Simulation summary

We ran r2SCANh on LiMnO2 (space group P2/c) and found that its cell volume per atom is 9.1 Å³ per atom. Experimentally, LiMnO2 (Pmmn) has a volume of 9.23 Å³/atom (diffraction).
When BiGeSbSe4 (space group R3m) is calculated with HLE17, the computed electronic band gap is 0.35 eV.
We ran OFR2 on Sr2CuGe (space group R3m) and found that its E_f is -0.40 eV per atom.
We ran HSE on Mg3ZnSe3Te (space group Pm) (using the Cd3ZnSe3Te cell parameters) and found that its computed Eg^dir is 2.531 eV.
We ran GFN1-xTB (tight binding) on ZrSe (space group P4/nmm) (remark: doubtful: it relaxed to a cell whose proportions differ from the given one's by over 8%) and found that its minimum optical phonon frequency ω_min at the Γ point (imaginary modes negative) is -30.54 cm-1.
When Ga4P2AsSb (space group P3m1) is calculated with mBEEF, the E_f is -0.32 eV per atom.
When Ba2CoAgC (space group P4/mmm) (at p = 3 GPa) is calculated with HSE12s+SOC (remark: doubtful: the cells may be in different spin or electronic states, so their differences needn't come from the stated change), the cell volume per atom is 23.7 Å³ per atom.
When Hf3PdAg2 (space group P4/mmm) is calculated with r2SCAN+D3(BJ)-ATM, the cell volume per atom is 18.8 Å³ per atom.
We ran PBEsol+DMFT on h-TiAl2 and found that its maximum dynamically screened moment of a d shell in the paramagnetic state is 0.106 Bohr magnetons, its highest instantaneous on-site magnetic moment of the d electrons is 1.651 Bohr magnetons and its quasiparticle mass renormalisation is 1.156.
We ran GGA-PBEsol on Pt4GaSi (space group P4/mmm) and found that its bulk elastic modulus is 216 GPa.
We ran PET-MAD-S 1.6 (machine-learned potential) on Cu2ScAlO4 (space group R-3m) (2 + 2 superlattice) and found that its cell volume per atom is 11.3 Å³ per atom.
We ran SevenNet-0 (machine-learned potential) on NaCsSeO4 (space group I-4) and found that its E_f is -1.39 eV per atom.
We ran r²SCAN on BaSrCu4 (space group Immm) and found that its unit-cell edge length a is 4.292 angstrom, its b-axis length is 7.441 angstrom, its lattice parameter c is 8.736 angstrom, its ρ_calc is 5.703 g cm⁻³ and its average nearest-neighbour interatomic distance is 2.748 angstrom.
We ran rVV10 on TeOF2 (space group Pca21) and found that its minimum optical phonon frequency ω_min at the Γ point (imaginary modes negative) is 40.41 cm-1.
We ran r²SCAN on Be3MgS2Se2 (space group R3m) and found that its E_f is -1.10 eV per atom.
When Ga2Al5Sb7 (space group R3m) is calculated with GGA-PBEsol, the polycrystalline transverse sound velocity is 2.538 km/s and the θD^el is 273.6 K.